Computed values

HSE06+D3(BJ) run on hexagonal MgI2 (space group No. 186) finished: V/N = 32.2 A^3/atom [observed: MgI2 (P-3m1): volume = 34.18 Å³/atom (150 K, diffraction)]